Simulation summary

[r2SCAN] scheelite-type ScVO4 in I41/a (remark: without LO-TO splitting): maximum zone-center phonon frequency (no LO-TO splitting) = 839 cm⁻¹ [experimental value: highest zone-centre phonon 826.1 cm⁻¹ (powder, Raman)]
[PET-OMat-S (machine-learned potential)] intermetallic ScZrRuCo in F-43m: lowest zone-center optical phonon frequency (negative if imaginary) = 171.3 cm⁻¹
[PBEsol] intermetallic Ni4CuAl3 in P4/mmm: N(E) within ~0.2 eV of EF = 0.472 states/eV per atom, Voigt–Reuss–Hill shear modulus = 67.86 GPa, aggregate Young's modulus Y (VRH) = 180.7 GPa, c11 = 211.9 GPa, c12 = 163.9 GPa, c13 = 162.7 GPa
[r2SCAN] As1 Sc2 Te1 in P6_3/mmc, -2% (0001) biaxial strain: theoretical band gap = 0.00 eV
[MACE-MPA-0+D3(BJ) (machine-learned potential)] Al4 C1 O3 S1 in Cmc2_1: shear sound speed (polycrystalline) = 4.563 km s⁻¹, elastic Debye temperature θD = 640.5 K
[PBEsol] Hf2N (hafnium nitride) in I4_1/amd: volume per atom = 15.3 Å^3/atom
[PBEsol] CsInF3 (cesium indium fluoride) in Fm-3m (remark: without LO-TO splitting): maximum zone-center phonon frequency (no LO-TO splitting) = 451 cm⁻¹
[PET-OMAD-S (machine-learned potential)] As4 Cu1 Si1 Sn1 Zn1 in I-4: volume per atom = 22.4 Å^3/atom
[GAM] AlAs (aluminum arsenide) in Pa-3: theoretical band gap = 0.30 eV [experimental value: AlAs (F-43m): band gap 2.16 eV (approximate)]
[HLE16] Fr1 I6 In1 Lu1 Rb1 in F-43m: harmonic mean of the directional hole effective masses = 0.591 m0
[PET-OMat-S (machine-learned potential)] AcTlSe2 in R-3m: c44 = 18.40 GPa, VRH Poisson's ratio = 0.277, polycrystalline longitudinal elastic wave velocity vl = 2.826 km s⁻¹, shear sound speed (polycrystalline) = 1.569 km s⁻¹, elastic Debye temperature θD = 159.1 K
[r2SCAN+rVV10] TiNiCuZn in F-43m: N(E) within ~0.2 eV of EF = 0.750 states/eV per atom, average Fermi velocity = 3.131 10⁵ m/s